1. CdMg₅O₆ (space group C2/m), (100)-oriented surface, slab thickness = 9.2 Å: MACE-MPA-0 (machine-learned potential) surface energy 2.06 J/m2
2. ordered Si₁.₅Ge₀.₅C (space group I-4m2), (100)-oriented surface, slab thickness = 6.5 Å: GGA-PBEsol mean distance to the nearest neighbour 1.945 Å, distance between the film's outermost nuclei 5.688 Å, shortest distance between two atoms 1.821 Å
3. TiCoCuAl (space group Pmm2), (110) surface, 8.7 Å film: LDA (remark: doubtful: it includes the strain energy of another functional's geometry) surface energy 1.84 J/m2
4. zinc-blende Si₀.₅Ge₀.₅ (space group F-43m), (110)-oriented surface, 21.8 Å film with H-terminated surfaces: HSE06@PBE calculated band gap 1.39 eV; vs observed: Si0.5Ge0.5 (alloy, amorphous): optical gap 1.45 eV (film, hydrogenated a-Si,Ge:H, about 50 at.% Ge, glow discharge, Tauc plot)
5. α-potassium acid fluoride (space group I4/mcm), neutral K vacancy defect (VK), 32-atom cell, μi = μi(pure element): GGA-PBEsol defect formation energy 6.83 eV
6. Al₄CuRu (space group R-3m), In substitutional on Al (InAl) (10-fold site), substitution level 1/16: GGA-PBE density of states within about 0.4 eV of the Fermi level 0.393 states/eV per atom
7. Cd4Hg2SeSTe4 (space group C2): r²SCAN mean electron mass 0.05 m_e
8. ordered Ta₀.₅Nb₀.₅P (space group Pmm2): WC (remark: doubtful: the average over energy may be far from the value at the Fermi level itself, and can even change the other way) density of states within about 0.4 eV of the Fermi level 0.238 states/eV per atom
9. In2GaAlSb2As2 (space group Pmm2): PET-OMat-S (machine-learned potential) bulk modulus 47 GPa
10. CuIn₅Se₈ (space group I-4m2): GGA-PBEsol density of states within about 0.4 eV of the Fermi level 0.270 states/eV per atom
11. rhombohedral tungsten(IV) sulfide, 2D slab, 2 monolayers: optB88-vdW (remark: doubtful) ionization energy 5.48 eV; vs observed: WS2 (R3m): ionisation energy 5.74 eV (film, 1 layer)
12. Sb2Se2Te (space group R-3m), sheet, 3 layers: LDA electron affinity 5.03 eV